First-principles data

Calculations on Al₅O₁₂Sc₃ (Ia3̄d) with r²SCAN yield a volume per atom of 9.9 Å^3/atom.

Calculations on Al₄V₂Zr (I4/mmm) with r²SCAN yield a total magnetic moment per atom of 0.00 μB per atom.

With optB86b-vdW, we obtain for 1T-Se₂Zr (P3̄m1) a formation energy per atom of -1.37 eV per atom.

With r²SCAN, we obtain for B₂C₂Lu (P4/mbm) a total magnetic moment per atom of 0.00 μB per atom.

Calculations on STeZn₂ (I4̄2d) (temperature: 600, bands: hse06, carriers: holes, doping: 19) with AMSET without the carriers' screening of phonons (r2SCAN's bands fitted to HSE06's, with spin-orbit coupling) yield a Seebeck coefficient calculated with AMSET at 600 K and a hole concentration of 10¹⁹ cm⁻³ of 381 uV/K, a maximum p-type power factor at 600 K from AMSET of 9.2 μW/(cm K²), an AMSET best-axis power factor S²σ at optimal hole doping at 600 K of 11.4 μW/(cm K²), a p-type power factor anisotropy at 600 K (AMSET, best-axis peak over worst-axis value at the same doping) of 1.5 and a p-type zT_max at 600 K for an assumed κ_lat of 0.36.

Calculations on wurtz-stannite Cu₂MgSe₄Si with MPB, on r2SCAN+rVV10 with the gap of HSE06 yield a shortest wavelength with anomalous dispersion in a waveguide of 782 nm.

Calculations on BNa₃P₂ (P2₁/c) with HSE yield a calculated Eg (direct) of 2.78 eV.

Calculations on Cu₄HoNi (P6̄m2) with r²SCAN yield a volume per atom of 14.0 Å^3/atom.

With r2SCANh, we obtain for MgHgSe2 (Pmn21) a calculated Eg (direct) of 1.40 eV, a calculated Eg (with SOC) of 1.34 eV, a mass per unit volume of 5.75 g/cc and an E_compound − E_competing phases of 11 meV atom⁻¹.

With r²SCAN, we obtain for a BiMnO₃(100) slab (Pnma) an ionization potential (IP) of 5.07 eV.

Calculations on Ni₅SbTe₂ (I4/mmm) with r²SCAN yield an electrical resistivity due to phonon scattering at 300 K in the direction of highest conductivity, calculated with r²SCAN of 20.19 μΩ cm.

Calculations on Cu₄P₃Sr (P4/mmm) with isotropic Eliashberg theory in r2SCAN yield a r2SCAN-based isotropic Migdal–Eliashberg critical temperature corrected for spin-orbit interaction where applicable of 0.0 K.

With derived from AMSET without the carriers' screening of phonons (r2SCAN's bands fitted to HSE06's, with spin-orbit coupling), and from the phonons' Boltzmann equation (r2SCAN+rVV10), we obtain for In₂SiTe (I4̄2d) a p-type zT_max at 900 K with κ_lat extrapolated from 300 K of 0.98.

With r²SCAN, we obtain for AlIn₃P₄ (P4̄3m) a calculated Eg (direct) of 1.69 eV. Experiment gives AlIn3P4 (alloy, P63mc) a band gap of 2.05 eV (nanostructure, 300 K, cathodoluminescence).

With HSE, we obtain for K₂S₃Sn₂ (I2₁3) a calculated Eg of 1.54 eV.

Calculations on Hg5Se4S (P3m1) with r2SCAN+rVV10 yield a mass per unit volume of 7.92 g/cc, an E_compound − E_competing phases of 36 meV atom⁻¹, a cohesive energy of the solid of 1.97 eV per atom and a density of states at the Fermi level of 0.01 per eV per atom.

With HSE, we obtain for O₇Sb₂Sr₂ weberite a HSE06 Fermi surface complexity factor for electrons of 1, an effective mass m* of electrons along the axis of smallest mass from the HSE06 hybrid functional of 0.31 m₀, a largest principal electron effective mass (HSE06) of 0.35 m₀, an assured HSE06 conduction-band complexity factor of 1, an assured conduction-band density of states effective mass at the HSE06 level of 0.33 m₀ and a min[E_CB2(k) − E_CB1(k)] for k near the CBM (HSE06) of 3.28 eV.

With r2SCAN+rVV10, we obtain for Br₃SbSr₃ (Pm3̄m) a mass per unit volume of 3.98 g/cc, an E_compound − E_competing phases of 17 meV atom⁻¹ and a cohesive energy of the solid of 3.89 eV per atom.

With r2SCAN+rVV10, we obtain for As₂HgSn₂ (R3̄m) a formation energy per atom of 0.02 eV per atom.

Calculations on Al₁₂W (Im3̄) with r²SCAN yield a total magnetic moment per atom of 0.00 μB per atom.

Calculations on Ca₃I₈Na₂ (C2/m) with HSE yield a volume per atom of 42.6 Å^3/atom.

With r2SCAN+rVV10, we obtain for STe₄Zn₅ (Imm2) a max. principal κL (300 K, BTE, r2SCAN) of 10.12 W/m-K.

With r2SCAN+rVV10, we obtain for Bi₂SnSr₂ (Cmc2₁) a modulus of elasticity in shear of 14 GPa and a tensile modulus of 37 GPa.

With r2SCAN, quasi-harmonic to first order, we obtain for Sr2RhC2 (P-3m1) an average linear CTE at 300 K (r2SCAN) of 10.83 ×10⁻⁶ K⁻¹, a mean αL (r²SCAN, 300–1000 K) of 11.7 ×10⁻⁶ K⁻¹, an average Grüneisen parameter at 300 K (r2SCAN) of 1.16 and a (∂P/∂T)_V at 300 K (r2SCAN) of 1.92 MPa/K.